Simulation summary

Pb2Bi2S3Po2 (space group P-3m1) | r2SCAN+rVV10 | lattice constant a 4.272 angstrom | c lattice constant 17.04 angstrom
HfTaFe4 (space group F-43m), Al substituting for Fe, 1 in 16 | r2SCAN meta-GGA | lattice constant a 6.949 angstrom | mean distance between the dopant and its 6 nearest neighbours 2.495 angstrom | volume change per atom 0.706 %
half-Heusler HfIrAs | r2SCAN meta-GGA | lattice constant a 6.092 angstrom | volumetric mass density 13.09 g cm⁻³ | mean NN distance 2.638 angstrom | average distance between Ir and its 8 nearest neighbours 2.638 angstrom
TiW₂Mn (space group P4/nmm) | r2SCAN meta-GGA | lattice constant a 4.344 angstrom | c lattice constant 6.181 angstrom | volumetric mass density 13.40 g cm⁻³ | mean NN distance 2.632 angstrom | shortest interatomic contact 2.599 angstrom
Ta₆Mo (space group R3̄m), W replacing Ta (next to 3 Mo and 11 Ta), substitution level 1/24 | r2SCAN meta-GGA | lattice constant a 4.644 angstrom | c lattice constant 19.75 angstrom | mean distance between the dopant and its 14 nearest neighbours 3.010 angstrom | volume change per atom -0.544 %
AlB2-type HfB₂ (space group P6/mmm) | r2SCAN meta-GGA | lattice constant a 3.136 angstrom | c lattice constant 3.480 angstrom; vs experiment: a = 3.142, c = 3.476 Å
Hf₂PSe₂ (space group R3̄m) | r2SCAN+D3(BJ) | lattice constant a 3.695 angstrom | c lattice constant 27.60 angstrom
Ru₂Co₂NiAl₅, slab model of the (112̄0) surface, thickness ≈ 8 Å, indices referred to the ordered cell | DFT (PBEsol) | lattice constant a 7.088 angstrom | b lattice parameter 8.687 angstrom | mean NN distance 2.458 angstrom | geometric thickness (center to center of the outermost atoms) 6.378 angstrom
InGaAlSb3 (space group P2), Ti substituting for In, 1 in 4 | r2SCAN meta-GGA | lattice constant a 6.246 angstrom | b lattice parameter 6.346 angstrom | c lattice constant 9.847 angstrom | mean distance between the dopant and its 4 nearest neighbours 2.732 angstrom | volume change per atom -0.679 %
L12 Ni₃In, Mn replacing Ni, with 8.33% manganese | r2SCAN meta-GGA | lattice constant a 3.722 angstrom | mean distance between the dopant and its 12 nearest neighbours 2.648 angstrom | volume change per atom 1.876 %
ScO (space group R-3m), Ta substituting for Sc (6-fold site), 3.85% Ta | r2SCAN meta-GGA | lattice constant a 3.302 angstrom | c lattice constant 18.08 angstrom | mean distance between the dopant and its 6 nearest neighbours 2.091 angstrom | volume change per atom 0.049 %
Sn₆Se₅ (space group C2/m) | r2SCAN meta-GGA | lattice constant a 7.099 angstrom | b lattice parameter 13.20 angstrom | c lattice constant 7.017 angstrom | volumetric mass density 6.077 g cm⁻³ | mean NN distance 2.831 angstrom | β angle of the conventional unit cell 113.0 deg
Pt₅SiBi (space group P4/mmm) | r2SCAN meta-GGA | lattice constant a 3.987 angstrom | c lattice constant 7.380 angstrom
Ca₂Pd₃Au (space group R3̄m) | r2SCAN meta-GGA | lattice constant a 5.488 angstrom | c lattice constant 13.36 angstrom
Pd₅Ni₇ (space group C2/m) | r2SCAN meta-GGA | lattice constant a 13.34 angstrom | b lattice parameter 2.652 angstrom | c lattice constant 9.711 angstrom | volumetric mass density 10.32 g cm⁻³ | mean NN distance 2.528 angstrom | β angle of the conventional unit cell 118.0 deg
Heusler MnCo₂Si (space group Fm3̄m), Ca replacing Mn, substitution level 1/8 | r2SCAN meta-GGA | lattice constant a 5.630 angstrom | mean distance between the dopant and its 8 nearest neighbours 2.532 angstrom | volume change per atom 2.482 %